At the evGW0@r2SCAN level, GaAlNP (Cc) shows a calculated E<sub>g</sub>^dir of 2.581 eV.
At the HSE06 level, K<sub>2</sub>InBr<sub>5</sub> (C2, no. 5) shows a calculated E<sub>g</sub>^dir of 4.033 eV.
At the r2SCAN level, Cd<sub>4</sub>Zn<sub>2</sub>SeS<sub>3</sub>Te<sub>2</sub> (C2, no. 5) (-4.5% equibiaxial strain in (001)) shows a calculated E<sub>g</sub>^dir of 1.120 eV.
According to HSE06, Sr2TiPbO6 (Fm-3m) (on the lattice of Ba2TiPbO6) has a calculated E<sub>g</sub>^dir of 2.961 eV.
At the RS-DDH level, CdZn<sub>3</sub>Se<sub>4</sub> (R3m, no. 160) shows a calculated E<sub>g</sub>^dir of 1.929 eV. Measurements on CdZn3Se4 (alloy, F-43m) find a band gap of 2.46 eV (film, 15 K, photoluminescence).
According to GW (G0W0@r2SCAN), Ge<sub>2</sub>Sn<sub>3</sub>S<sub>4</sub>Se<sub>6</sub> (P3m1, no. 156) has a calculated E<sub>g</sub>^dir of 1.179 eV.
At the HSE06+D3(BJ) level, TiTeSe<sub>2</sub>S<sub>2</sub> (P-1, no. 2) shows a calculated E<sub>g</sub>^dir of 0.246 eV.
At the HSE06 level, LiCaBi (P6<sub>3</sub>mc, no. 186) shows a calculated E<sub>g</sub>^dir of 1.369 eV.
According to TASK, Ga<sub>3</sub>Al<sub>2</sub>N<sub>4</sub>P (Cm, no. 8) (under biaxial strain of +2% in the (010) plane, other dimensions fixed) has a calculated E<sub>g</sub>^dir of 1.169 eV.
At the HSE12s level, MgCd<sub>2</sub>ZnSO<sub>3</sub> (Pm, no. 6) (under uniaxial strain of +0.8% in the [010] direction) shows a calculated E<sub>g</sub>^dir of 1.950 eV, an energy difference ΔE with respect to the unstrained lattice of 0.285 meV per atom and a longitudinal stress in uniaxial tension (+) or compression (−) of 0.731 GPa.
According to HSE06, RbAlC2O6 (R-3) has a calculated E<sub>g</sub>^dir of 6.949 eV.
According to M06-2X, ScAg<sub>3</sub>As<sub>2</sub>O<sub>8</sub> (C2/m, no. 12) (under 4 GPa pressure) has a calculated E<sub>g</sub>^dir of 6.341 eV.
According to HSE06, Li<sub>6</sub>S<sub>2</sub>Se (I4/mmm, no. 139) (under biaxial strain of +1.5% in the (001) plane, other dimensions fixed) has a calculated E<sub>g</sub>^dir of 4.404 eV.
According to mTASK, Zr3SSe5 (P3m1) (-1% biaxial strain in the (0001) plane) has a calculated E<sub>g</sub>^dir of 1.719 eV.
At the r2SCAN level, SrPbSO6 (P312) shows a calculated E<sub>g</sub>^dir of 2.084 eV.
According to HSE06+D3(BJ), rhombohedral Bi<sub>2</sub>Te<sub>3</sub> (R-3m, no. 166) has a calculated E<sub>g</sub>^dir of 0.610 eV. Experimentally, it has a smallest direct gap of 0.18 eV.
According to HSE06, NaGeAs (R3m, no. 160) has a calculated E<sub>g</sub>^dir of 1.194 eV.
According to HISS, CsPbTlCl<sub>6</sub> (P312, no. 149) (+2% equibiaxial strain in (11-20)) has a calculated E<sub>g</sub>^dir of 3.651 eV.
At the HSE06 level, Rb<sub>2</sub>HOCl (P2<sub>1</sub>/m, no. 11) shows a calculated E<sub>g</sub>^dir of 5.261 eV.
At the HSE06 level, BaZrV<sub>2</sub>O<sub>8</sub> (P-3m1, no. 164) shows a calculated E<sub>g</sub>^dir of 4.622 eV.
At the HSE06 level, RbKMg<sub>2</sub>As<sub>2</sub> (P4mm, no. 99) shows a calculated E<sub>g</sub>^dir of 1.902 eV.
At the r2SCAN level, BAl<sub>4</sub>As<sub>4</sub>Sb (Imm2, no. 44) shows a calculated E<sub>g</sub>^dir of 0.674 eV.
At the DD-RSH-CAM+SOC level, Pb3S2BrCl (Cm) shows a calculated E<sub>g</sub>^dir of 1.720 eV.
At the r2SCAN level, Ba<sub>2</sub>ZnF<sub>6</sub> (P-3m1, no. 164) (+1.5% uniaxial deformation along [0001], cell otherwise fixed) shows a calculated E<sub>g</sub>^dir of 6.664 eV.
According to HSE06+D3, Bi<sub>2</sub>Se<sub>2</sub>IBr (Pm, no. 6) (under uniaxial strain of +0.8% in the [001] direction) has a calculated E<sub>g</sub>^dir of 2.227 eV, an energy difference ΔE with respect to the unstrained lattice of 0.193 meV per atom and a longitudinal stress in uniaxial tension (+) or compression (−) of 0.240 GPa.
According to HSE06+D3, LiO<sub>2</sub>Cl (Cmcm, no. 63) (under 1 GPa pressure) has a calculated E<sub>g</sub>^dir of 5.285 eV.
At the r2SCAN level, alpha-Si3N4 (P31c) shows a calculated E<sub>g</sub>^dir of 5.400 eV. In the lab, it shows an optical gap of 5.6 eV (powder, diffuse reflectance edge).
At the HSEsol level, HgMg<sub>3</sub>STe<sub>3</sub> (Amm2, no. 38) shows a calculated E<sub>g</sub>^dir of 1.272 eV.
According to PBEsol, Ge<sub>7</sub>Si<sub>3</sub> (R3m, no. 160) has a calculated E<sub>g</sub>^dir of 0.487 eV.
At the SCAN+rVV10 level, CdHgS2 (R3m) shows a calculated E<sub>g</sub>^dir of 0.300 eV.
At the evGW0@r2SCAN level, SrMg<sub>2</sub>PAs (P3m1, no. 156) shows a calculated E<sub>g</sub>^dir of 3.040 eV.
According to DD-RSH-CAM, Sn2ZrF8 (C2/m) (+1.2% biaxial strain in the (001) plane) has a calculated E<sub>g</sub>^dir of 6.996 eV.